[LDA] TiSiN2O in P1, neutral N vacancy (next to 1 Si and 2 Ti), 30-atom cell, from the pure elements: formation energy E_f = 4.44 eV
[PBE+D3(BJ)] S4Se2Sn2Ti in P-3m1, no. 164, Va_S^{0} (next to 3 Sn), 36-atom cell: average displacement of first-nearest-neighbor atoms away from the defect site = -0.022 angstrom, largest host-atom relaxation distance = 0.172 angstrom
[HSE06@PBE] AlGaSb2 in Pmc21, no. 26, (010) face, 22.7 Å film: calculated Eg (direct) = 1.129 eV
[PBEsol] Al7Cu in Pmmm, no. 47, (110) face, 11.4 Å film (remark: doubtful): electronic density of states near the Fermi level (within about 0.2 eV) = 0.388 states/eV per atom
[PET-OMat-S (machine-learned potential)] BiGaInSb in R3m, no. 160: elastic stiffness constant C44 = 15.00 GPa
[PET-MAD-S 1.6 (machine-learned potential)] Cd3Hg2S3Se2 in R3m, no. 160, (11-20) face, 8.6 Å film: surface formation energy = 0.31 J m⁻²
[PBE] Cd4MgSTe4 in Cm, no. 8, (010) face, 6.9 Å film: E_vac − E_VBM = 5.48 eV
[PET-MAD-S 1.6 (machine-learned potential)] AlB2-type B2Zr in P6/mmm, no. 191, Va_B^{0}, 24-atom cell, B-rich: formation energy E_f = 2.74 eV
[vdW-DF-cx] Nb2S3Te in Pmn21, neutral Nb vacancy (5-fold site), 24-atom cell, from the pure elements (remark: doubtful: it includes the strain energy of another functional's geometry): formation energy E_f = 4.35 eV
[r2SCAN] TlAlF4 in P4/mmm: mean atomic volume = 14.0 Å^3/atom; vs observed: volume 14.23 Å³/atom (diffraction)
[rev-vdW-DF2] BiGeSbSe4 in R3m, no. 160, two-dimensional structure, 2 layers (remark: doubtful): workfunction = 5.87 eV
[PBEsol] Sb2Sn2Te5 in Cm, no. 8, (010) face, 12.4 Å film: E_vac − E_VBM = 4.50 eV